First-principles data

Nb3Ir3SnGeSi2 in Pm
functional: GGA-PBEsol
calculated band gap E_g: 0.0 eV

SiWO5 in Pm, +1.5% biaxial strain parallel to (001)
functional: GW (G₀W₀@PBE)
calculated band gap E_g: 4.2 eV

ScYAl2N4 in Pm
functional: GGA-PBE
calculated band gap E_g: 2.3 eV

ordered Ga0.5Al0.5As0.5Sb0.5 in Pmm2, in the GaAlPSb lattice
functional: GGA-PBE
calculated band gap E_g: 0.2 eV

Sc3Ga3WO12 in R3, in the In3Ga3WO12 lattice
functional: LDA
calculated band gap E_g: 3.2 eV

AuNi2 in I4/mmm, moments aligned ferromagnetically
functional: LAK
calculated band gap E_g: 0.0 eV

Ga4P in P-43m
functional: rev-vdW-DF2
calculated band gap E_g: 0.0 eV

ordered Ti0.5Zr0.5O2 in P-4m2, external pressure of 3 GPa
functional: GGA-PBEsol
calculated band gap E_g: 2.4 eV
experimental value: Ti0.5Zr0.5O2 (alloy, Pbcn) at ambient pressure: band gap 3.65 eV (diffuse reflectance at room temperature)

MoAl3 in P4/mmm
functional: GGA-PBEsol
calculated band gap E_g: 0.0 eV
experimental value: MoAl3 (phase not stated): band gap 0 eV (metallic, no gap)

Ba2AlNbO6 in P4/mmm
functional: HSEsol
calculated band gap E_g: 1.6 eV

Na4SrSe2I2 in P4/mmm
functional: HSE06@PBE
calculated band gap E_g: 3.1 eV

CaHgAsI in Pmm2
functional: GGA-PBE
calculated band gap E_g: 1.2 eV